Computed values

formula	symmetry	theory	mean atomic volume [A^3/atom]	measured
HgTe2I	Pmma	WC	32.2	-
hexagonal AgCl (silver monochloride)	P63mc	DFT-PBEsol	25.4	AgCl (Fm-3m): volume 21.33 Å³/atom (diffraction)
MnCl2	C2/m	rev-vdW-DF2	22.1	-
face-centered cubic platinum	-	GFN1-xTB (tight binding)	17.3	volume 15.08 Å³/atom (diffraction)